| Formula | Symmetry | Case | experimental value | Method | Remark | Calculated band-gap energy [eV] |
|---|---|---|---|---|---|---|
| LiNO₃ | R3̄c | - | - | HSE06 | - | 5.19 |
| Cs₄AuSn₃ | I4̄ | - | - | r2SCAN | - | 1.22 |
| 1T-PdS₂ | - | nonmagnetic calculation | PdS2 (Pbca): band gap 0.7 eV | r²SCAN+rVV10 | - | 0.00 |
| AlTiTaO₆ | P321 | - | - | HSE06 | - | 4.60 |
| Cu₁₅O₁₂(AsO₄)₂ | P1̄ | - | - | HSEsol | - | 1.99 |
| YbSiN₂ | P2₁/c | - | - | HSE06 | - | 2.76 |
| LiV2O4 | Imma | - | - | r²SCAN+U | - | 0.08 |
| Na₄MgIn₂TiS₈ | C2/m | - | - | HSE06 | - | 2.00 |
| ordered Cd₀.₅Zn₀.₅Te | P4̄m2 | - | - | HSE06 | - | 1.82 |
| Al₂IrO₆ | P4₂/mnm | - | - | r2SCAN | - | 0.00 |
| Cs4Pt(N3)2 | I-42d | - | - | HSE06 | - | 2.77 |
| CsK6NaGe4Si4 | Pbca | - | - | r2SCAN | - | 2.02 |
| ordered Sn₀.₇₅Ge₀.₂₅ | P4̄m2 | - | - | HSE06 | - | 0.00 |
| cubic N2O4 | Im-3 | no spin | - | r²SCAN+rVV10 | - | 3.12 |
| YRhW₃O₁₂ | R3̄ | - | - | HSE06 | - | 4.03 |
| GaVO4 | I-4 | - | - | HSE06 | - | 4.99 |
| Bi₂TeO₆ | Cmce | - | - | G0W0 with spin-orbit coupling | - | 3.24 |
| AcCrGe₃ | P6₃/mmc | - | - | r2SCAN | - | 0.00 |
| Mg₃W₂H₁₈ | P3̄ | - | - | r²SCANh | - | 5.32 |
| Cr2GeO5 | P-1 | - | - | r²SCAN+U+rVV10 | - | 2.75 |
| SeO₂ | P4₂/mbc | - | - | HSE06 | - | 5.07 |
| LiInSnSe4 | I212121 | - | - | HSEsol | - | 1.92 |
| HoAgO₂ | R3̄m | - | - | HSE06 | 4f levels left out | 3.71 |
| MnGaO₃ | Pnma | - | - | HSE06 | - | 2.82 |
| Na₂AgCr₂O₈ | C2/m | - | - | r²SCAN+U | - | 0.68 |
| YMoAlC | I4mm | - | - | r2SCAN | - | 0.00 |
| Rh₂BeSi | Fm3̄m | - | - | r2SCAN | - | 0.00 |
| YbSiBr6 | P-3 | - | - | r²SCAN+rVV10 | - | 0.00 |
| MgAlH₅ | P2₁/c | - | - | r²SCANh | - | 3.96 |
| BaLaMnF₇ | P2₁2₁2₁ | - | - | r²SCAN+U | - | 4.92 |
| ordered HfZrMn₃In₀.₅Ga₀.₅ | P2 | - | - | r2SCAN | - | 0.00 |
| ZnSn₂Sb₂ | Cmc2₁ | - | - | r²SCAN+rVV10 | without spin-orbit coupling | 0.00 |